According to DFT-PBEsol, Hf4CF3 (Pm-3m) (on the lattice of Hf4CN3) has a mean nearest-neighbour distance of 2.264 Å and a ⟨d_NN⟩ (F site, 6-fold coordination) of 2.264 Å. At the DFT (r2SCAN) level, Ga5P3Sb2 (I-4m2) shows a polycrystalline transverse sound velocity of 3.037 km s⁻¹ and an elastic-constant Debye temperature T_D of 350.3 K. At the DFT (r2SCAN) level, ScHf3Ti2 (P-62m) shows an average DOS within approximately ±0.2 eV of the Fermi level of 0.765 states/eV per atom, a Drude plasma energy ħω_p averaged over directions of 3.148 eV, an ab-plane unscreened plasma frequency of 3.357 eV, an ω_p ∥ c of 2.683 eV, a product of resistivity and electron mean free path, averaged over directions of 18.44 10⁻¹⁶ Ω m² and an ab-plane ρ × λ of 17.45 10⁻¹⁶ Ω m². At the GW (G0W0@PBEsol) level, α-AgGaO2 (R-3m) (+6.75% shear strain between [1-100] and [11-20]) shows a calculated band gap of 1.60 eV. Measurements on unstrained AgGaO2 (3-layer polytype, R-3m) find a band gap of 2.5 eV (powder, diffuse reflectance).